Calculated properties

Crystal; Symmetry; Case; Functional; Remark; Result; measured
TmPdSn; Pnma, No. 62; -; DFT-r2SCAN; -; "width of the photon-energy interval showing hyperbolic behaviour 0.00 eV; C* value in CIELAB colour space 10; lightness in CIE L*a*b* colour space 73; a* value 3; CIE 1976 colour parameter b* 9; minimum plasma energy over polarizations 3.63 eV"; -
BaPd; P63/mmc, No. 194; -; DFT-r2SCAN; -; "shear elastic modulus 15 GPa; Young's modulus (Y) 39 GPa"; -
2H-silver aluminate; -; -; DFT-r2SCAN; -; "κ_lat along the a axis at 300 K from the phonon Boltzmann equation in r2SCAN 44.63 W/m·K; lattice thermal conductivity along the b axis at 300 K (BTE, r2SCAN) 44.63 W/m·K; c-axis phonon thermal conductivity κph at T = 300 K (Boltzmann transport equation, r²SCAN meta-GGA) 39.37 W/m·K; phonon mean free path at which the normalized cumulative κL reaches 0.5 (BTE with r2SCAN, T = 300 K) 43.2 nm; mean κ_lat at 300 K with no phonon–isotope scattering (r2SCAN phonon BTE) 43.50 W/m·K; proportion of heat-carrying phonon scattering due to four-phonon interactions in an r2SCAN BTE calculation at 300 K 12.0 %"; -
Cu3Ga; Pm-3m, No. 221; (211) surface plane; DFT-r2SCAN; -; γ_surf 1.47 J/m^2; -
Ti2NbC2N; P63/mmc, No. 194; -; DFT-PBEsol; -; "theoretical density 6.23 g/cm³; decomposition energy ΔEd (compound minus competing phases) 1 meV atom⁻¹; D(EF) 0.16 per eV per atom"; -
Li5Ti8O16; R-3m, No. 166; -; DFT-r2SCAN; -; "theoretical density 3.81 g/cm³; decomposition energy ΔEd (compound minus competing phases) 25 meV atom⁻¹; cohesive energy per atom 6.14 eV atom⁻¹; D(EF) 0.29 per eV per atom"; -
(NO)(B2F7); P21, No. 4; (120) surface plane; r2SCAN+rVV10; -; γ_surf 0.17 J/m^2; -
Ag2ZnO2; C2/c; -; perturbation theory (r2SCAN); -; high-frequency dielectric constant used as input to AMSET 5.5; -
Li4Ag3Fe2Cr3O16; Cm; -; r2SCAN+U; -; volume per atom 11.1 Å³/atom; -
BeGaNS; R3m, No. 160; -; DFT-r2SCAN; -; volume per atom 12.7 Å³/atom; -
Pd2AgCd; I4/mmm, No. 139; (100) surface plane; DFT-r2SCAN; -; γ_surf 1.25 J/m^2; -
MgZr3N4; Pm-3m, No. 221; -; DFT-PBEsol; -; "theoretical density 6.40 g/cm³; decomposition energy ΔEd (compound minus competing phases) -16 meV atom⁻¹; D(EF) 0.16 per eV per atom"; -
Al2CO (aluminum monoxycarbide); I-42d, No. 122; -; DFT-r2SCAN; -; "theoretical density 3.05 g/cm³; decomposition energy ΔEd (compound minus competing phases) 102 meV atom⁻¹; cohesive energy per atom 5.82 eV atom⁻¹"; Al2CO (wurtzite type, P63mc): density = 3.09 g/cm³ (X-ray density, x-ray diffraction)
Si2Te3 (silicon telluride); P-31m, No. 162; -; r2SCAN+rVV10; -; bulk modulus 32 GPa; -
MgGaAl2; P4/mmm, No. 123; -; r2SCAN+rVV10; -; "plasma frequency along the a axis 9.69 eV; ωp (E ∥ b) 9.69 eV; plasma frequency for light polarized along c 9.79 eV; intraband plasma frequency maximised over crystal directions 9.79 eV"; -
TbScSe2; C2/m, No. 12; -; DFT-r2SCAN; -; "shear elastic modulus 38 GPa; Young's modulus (Y) 98 GPa"; -
LiYMgWN4; Pc, No. 7; -; DFT-r2SCAN; -; "theoretical density 5.42 g/cm³; cohesive energy per atom 5.49 eV atom⁻¹"; -
LaGaN2; Pbca, No. 61; -; MPB, on r2SCAN with the gap of HSE06; -; min. pitch of two adjacent waveguides operating at 532 nm 565 nm; -
baddeleyite-type hafnium oxide; -; wavelength: 213, thickness: 1200, diameter: 40, bias: 3, gap: HSE06, bands: semilocal; HSE06, with r2SCAN's spin-orbit correction; -; calculated photodiode Eg 5.68 eV; -
TiNb2SbTe6; Fmm2, No. 42; -; DFT-r2SCAN; -; calculated band gap 0.56 eV; -
Zn2GeSiN4; P21, No. 4; -; G₀W₀@r2SCAN, before the exciton; -; calculated fundamental gap from G0W0 without electron–hole interaction 4.45 eV; -
HfW2Be2C4; R-3m, No. 166; spin polarisation off; DFT-HSE06; -; volume per atom 9.4 Å³/atom; -
Ba2Pr3As4Br; R-3m, No. 166; -; DFT-HSE06; 4f levels left out; calculated smallest valence-to-conduction band separation at the same k-point 0.82 eV; -
PdPt2P6; Pbca, No. 61; -; r2SCAN+rVV10; -; "shear elastic modulus 123 GPa; Young's modulus (Y) 301 GPa"; -
Cu2FeAlO4; P2/c, No. 13; -; r2SCAN+U; -; bulk modulus 171 GPa; -
calcite-type indium borate; -; -; r2SCAN+rVV10; -; bulk modulus 179 GPa; bulk modulus = 158 GPa (synchrotron powder XRD in a diamond anvil cell at room temperature)
GeSi3C4; I-42m; (102) surface; DFT-r2SCAN; -; γ_surf 3.08 J/m^2; -
GeF3; Pm-3m, No. 221; -; DFT-r2SCAN; -; formation enthalpy -2.20 eV atom⁻¹; -
TlSr2LaHf4O12; Pm; temperature: 300, mass of: Tl, mass: 87.6; Boltzmann equation in PET-MAD, on a structure that the potential relaxed and DFT didn't, with Tl's mass set to 87.6; -; "proportion of lattice thermal conductivity due to intermode tunnelling at 300 K (Boltzmann transport, ML interatomic potential, modified mass for one element) 25.53 %; 4ph share of the total scattering rate of heat-carrying phonons at 300 K (phonon BTE with an ML potential, mass substitution on one element) 5.6 %; phonon mean free path at 50% cumulative lattice thermal conductivity at 300 K (BTE, machine-learning potential, one element's mass changed) 6.6 nm; a-axis phonon thermal conductivity κph at T = 300 K (Boltzmann transport, machine-learned force field, one element's mass artificially changed) 2.72 W/m·K; κph,b (300 K, BTE with an ML potential, modified mass for one atomic species) 2.43 W/m·K; MLIP-based κph parallel to c at 300 K from the Peierls–Boltzmann equation, with one element assigned a different atomic mass 2.62 W/m·K"; -
Mg3Ti4N7; R3; double counting: following, bands: r2scan, kelvin: 600, wavelength: 5000; r2SCAN+DMFT at 600 K with no U on the anions, paramagnetic, from the conductivity under 0.5 eV; -; DMFT plasma frequency from the optical conductivity below 0.5 eV 2.95 eV; -
Ga4Sb3As; P-43m, No. 215; -; r2SCAN+rVV10; -; volume per atom 26.9 Å³/atom; -
Hg2MoO4 (mercurous molybdate); P2/c, No. 13; (10-2) surface plane; DFT-r2SCAN; -; ionization energy 7.06 eV; -